Measurements on BO4P (I-4) find a bulk modulus of 56 GPa (powder, high-pressure X-ray diffraction). When berlinite-type BO$_{4}$P is calculated with HSE06, the Young's modulus in HSE06 is 199 GPa, the shear modulus in HSE06 is 89 GPa, the bulk modulus in HSE06 is 89 GPa and the Young's modulus over density is 66.2 GPa cm³/g.